Simulation summary

| formula | symmetry | case | method | result | experiment |
|---|---|---|---|---|---|
| Br2 C1 Se4 | No. 33 | -0.75% uniaxial strain along [010] | HSE06+D3 | lattice constant a 21.34 Å; b 4.408 Å; c 8.568 Å; mass density 4.020 g/cm3; nearest-neighbor distance averaged over all atoms 2.114 Å; distance from carbon to the closest atom in its first coordination shell 1.828 Å | Br2 C1 Se4 (Pna21): a = 21.169, b = 4.176, c = 8.496 Å (diffraction, on the paper's own axes) |
| HCl | Pnma | - | HSE06+D3 | lattice constant a 5.300 Å; c 5.119 Å; mass density 1.460 g/cm3; nearest-neighbor distance averaged over all atoms 1.292 Å; distance from chlorine to the closest atom in its first coordination shell 1.292 Å; longest Cl bond length in the first coordination shell 1.292 Å | HCl (cubic, Fm-3m): density 1.469 g/cm³ (107 K) |